{"compound": "tetragonal GaBAs2", "space_group": "No. 115", "method": "MACE-MPA-0 (machine-learned potential)", "remark": "doubtful: the cell and its end members may not have kept one structure", "ΔE_mix vs. F-43m BAs and F-43m GaAs [meV per atom]": 192.9}
{"compound": "trigonal In2AlP2As (11-20)", "space_group": "No. 156", "system": "4.2 Å slab", "method": "HSE06@PBE", "calculated minimum direct band gap [eV]": 2.687}
{"compound": "MoSeTe", "space_group": "P3m1", "system": "sheet, 1 layer", "method": "PET-OMat-S (machine-learned potential)", "remark": "doubtful: it includes the strain energy of another functional's geometry", "ΔH_f [eV/atom]": -0.5}
{"compound": "tetragonal ordered Hf0.5Ti0.5O2", "space_group": "No. 119", "method": "PET-OMat-S (machine-learned potential)", "cell volume per atom [Å³ per atom]": 13}
{"compound": "orthorhombic cadmium zinc sulfide (Cd2ZnS3)", "space_group": "No. 44", "system": "neutral V_Cd, 30-site supercell, all Δμ = 0 relative to the elemental phases", "method": "r²SCAN+D4", "remark": "doubtful: it includes the strain energy of another functional's geometry", "formation energy E_f [eV]": 4.6}
{"compound": "trigonal Si3CGe2 (11-20)", "space_group": "No. 156", "system": "5.4 Å slab", "method": "SevenNet-0 (machine-learned potential)", "surface energy γ [J/m2]": 0.5}
{"compound": "rhombohedral Ni-Au compound Ni3Au2 (10-11)", "space_group": "No. 166", "system": "4.7 Å slab", "method": "DFT (PBEsol)", "surface energy γ [J/m2]": 1.5}
{"compound": "marcasite-type OsP2", "space_group": "Pnnm", "system": "(010) surface, 11.8 Å film", "method": "DFT (PBE)", "ionization potential [eV]": 5.3}
{"compound": "monoclinic Ag (1 0 0)", "space_group": "No. 12", "system": "10.3 Å slab", "method": "PBE+D3(BJ)", "remark": "doubtful: it includes the strain energy of another functional's geometry", "surface energy γ [J/m2]": 1.5, "measured": "Ag (Fm-3m): mean surface energy 1.14 J/m² (crystal-vapor)"}
{"compound": "tetragonal HfO2", "method": "LAK", "remark": "doubtful: it includes the strain energy of another functional's geometry", "ΔH_f [eV/atom]": -3.9, "measured": "HfO2 (phase not stated): formation enthalpy -1145 kJ/mol (298 K)"}
{"compound": "tetragonal SnCuPF", "space_group": "No. 123", "method": "AM05", "ΔH_f [eV/atom]": -0.6}
{"compound": "trigonal ordered Ga0.25Al0.75As (11-20)", "space_group": "No. 164", "system": "9.3 Å slab", "method": "DFT (PBE)", "remark": "doubtful: it includes the strain energy of another functional's geometry", "surface energy γ [J/m2]": 0.4}
{"compound": "monoclinic strontium zirconium tin oxide (Sr2ZrSnO6)", "space_group": "No. 12", "method": "DFT (PBE)", "electron effective mass m* [m_e]": 0.46}
{"compound": "α-Sn", "space_group": "No. 227", "method": "r2SCAN meta-GGA", "ν_VRH": 0.256, "polycrystalline longitudinal sound velocity [km/s]": 3.724, "v_t (polycrystal) [km/s]": 2.131, "Debye temperature derived from elastic moduli [K]": 214.8, "measured": "Debye temperature 210 K (gray); Sn (I41/amd): Poisson's ratio 0.33 (293 K, annealed), longitudinal speed of sound 3.32 km/s (polycrystal, 295 K), transverse speed of sound 1.67 km/s (293 K, isotropic solid)"}
{"compound": "rhombohedral titanium molybdenum sulfide (TiMoS4)", "space_group": "No. 160", "system": "As_S (site 2 of 4), 1 in every 16 substituted", "method": "DFT-LDA", "remark": "doubtful: it includes the strain energy of another functional's geometry", "substitution energy [eV]": 2.3}
{"compound": "CoPt2Ni", "space_group": "Pmmm", "system": "(110) surface, 8.6 Å film", "method": "LDA (VWN)", "remark": "doubtful: it includes the strain energy of another functional's geometry", "surface energy γ [J/m2]": 2.2}
{"compound": "SiC3", "space_group": "P-4m2", "method": "DFT (PBEsol)", "K_0 [GPa]": 291}
{"compound": "cubic lithium antimonide (Li3Sb)", "space_group": "No. 225", "system": "neutral V_Sb, 64-site supercell", "method": "DFT (PBE)", "remark": "doubtful", "total magnetization of the cell [μB]": 0.248, "largest atomic spin magnetic moment [μB]": 0.021}
{"compound": "ordered Mg0.25Cd0.75", "system": "(0001)-oriented film, slab thickness of about 10 Å", "method": "DFT (PBE)", "density of states within about 0.2 eV of the Fermi energy [states/eV per atom]": 0.367}
{"compound": "NiAs-type PtSn", "space_group": "P63/mmc", "system": "(10-10) surface, 10.7 Å film", "method": "r2SCAN meta-GGA", "density of states within about 0.2 eV of the Fermi energy [states/eV per atom]": 0.389}
{"compound": "monoclinic ordered ZnSn0.5Ge0.5N2", "space_group": "No. 7", "method": "DFT (PBEsol)", "ΔH_f [eV/atom]": -0.2}
{"compound": "tetragonal iron arsenide (Fe2As)", "space_group": "No. 129", "system": "(0 0 1) facet, 11.6 Å slab", "method": "DFT (PBEsol)", "spin polarization near E_F [%]": -44.85, "largest atomic spin magnetic moment [μB]": 2.487}
{"compound": "Li3PS4", "space_group": "I-42m", "method": "SevenNet-0+D3(BJ) (machine-learned potential)", "ΔH_f [eV/atom]": -1.0}
{"compound": "triclinic ordered Hf0.25Zr0.25Ti0.5O2", "space_group": "No. 1", "method": "DFT (PBEsol)", "calculated band gap [eV]": 2.8}